Simulation summary

Ga2LuLaO6 (I-42m); SevenNet-l3i5 (machine-learned potential); volume per atom: 11.5 Å³/atom
ordered Zr0.2Ti0.8N (R-3m), biaxial ε_∥ = +1.6%, (10-10) plane; PET-OMat-S (machine-learned potential); volume per atom: 10.3 Å³/atom
Ni2YSi2 (I4/mmm); PET-OMat-S (machine-learned potential); volume per atom: 14.9 Å³/atom; vs measured: volume = 14.97 Å³/atom (diffraction)
AlCu3Ag (R3m); PET-OMat-S (machine-learned potential); volume per atom: 13.8 Å³/atom
bismuth tantalate (Cmmm); PBEsol; volume per atom: 14.1 Å³/atom; vs measured: BiTaO4 (Pnna): volume = 13.72 Å³/atom (diffraction)
calcite-type aluminum orthoborate; MACE-MPA-0 (machine-learned potential); volume per atom: 8.2 Å³/atom; vs measured: volume = 7.91 Å³/atom (diffraction)
GaAlNAs (Pmm2), -0.75% uniaxial strain along [100]; LDA; volume per atom: 15.6 Å³/atom
ordered Hg0.5Zn0.5Te (P63mc); PBE; volume per atom: 33.1 Å³/atom
ScZnInO4 (R3m), -1% biaxial strain in the (0001) plane; PBE; volume per atom: 12.9 Å³/atom
AlGa2P3 (P3m1); PBEsol; volume per atom: 20.2 Å³/atom
bismuth ferrite (R3c), collinear AFM, moments changing sign from one (0001) plane to the next; PBEsol; volume per atom: 12.2 Å³/atom; vs measured: BiFeO3 (R3c): volume = 12.40 Å³/atom (10 K, diffraction)
LuInGaAlO6 (Cm); PET-OMAD-S (machine-learned potential); volume per atom: 11.3 Å³/atom
Zn4ZrP2As2 (P4/mmm), -1% biaxial strain in the (001) plane; PBEsol; volume per atom: 18.9 Å³/atom
WMo7N8 (P2/m), +3% uniaxial strain along [100]; PBE; volume per atom: 10.3 Å³/atom
Sn3SSe2 (P-3m1), at 3 GPa; PBEsol; volume per atom: 24.1 Å³/atom
NiSi2 (Fm-3m); r2SCAN; volume per atom: 13.1 Å³/atom; vs measured: volume = 13.17 Å³/atom (diffraction)